Computed values

InAlN2 in R-3m, on the lattice of ScAlN2 by DFT (PBEsol) => polycrystalline shear modulus in the Voigt-Reuss-Hill approximation 167.4 GPa, modulus of elasticity (Hill average) 419.7 GPa, C11 500.6 GPa, C12 173.7 GPa, C13 164.4 GPa
MoS2, freestanding sheet, in-plane εxx = εyy = +1.2% by DFT (PBE) => reciprocal of the direction-averaged inverse hole effective mass 2.357 m0, energy difference ΔE with respect to the unstrained lattice 3.881 meV per atom, average in-plane stress (tensile positive) 1.885 N/m
Rb4GaVF12 in P-3m1, +3% uniaxial strain along [0001], other dimensions held by DFT (PBEsol) (remark: without LO-TO splitting) => highest Γ-point phonon frequency 690 cm-1
InAlSb2 in P3m1 by MACE-MPA-0 (machine-learned potential) => bulk modulus K 44 GPa
Au2CuSn3 in P-3m1 by DFT (PBEsol) => a 4.268 Å, cell parameter along the c axis 16.00 Å, crystal density 10.70 g/cm3, mean nearest-neighbour (NN) spacing 2.698 Å
InGaSe2Te in R3m by r2SCAN+D3(BJ) => heat of formation -0.44 eV per atom
Ba2LaSbO6 in R-3 by PBE0@PBE => calculated minimum direct energy gap 6.427 eV
TiNb5W2C4 in Pm by DFT (PBEsol) => heat of formation -0.50 eV per atom
wurtzite InAs by DFT (PBEsol) => V/N 28.2 Å^3/atom; vs experiment: InAs (F-43m): volume 27.79 Å³/atom (diffraction)
ZrNb2TiSi4 in Pmm2 by r2SCAN meta-GGA (remark: doubtful: the k-mesh, or the interpolation on it, may be too coarse) => N(E) within ~0.2 eV of EF 0.425 states/eV per atom
HgAl2S4 in I-4 by r2SCAN meta-GGA => crystal density 3.994 g/cm3, mean nearest-neighbour (NN) spacing 2.302 Å, a 5.579 Å, cell parameter along the c axis 10.22 Å, mean distance d_avg of the 4 nearest atoms from the Al site 2.258 Å; vs experiment: density 4.11 g/cm³ (tetragonal, chalcopyrite type, X-ray density), a = 5.506 Å (tetragonal, chalcopyrite type)
LiIn3O2 in R-3m by DFT (PBE) => N(E) within ~0.2 eV of EF 0.477 states/eV per atom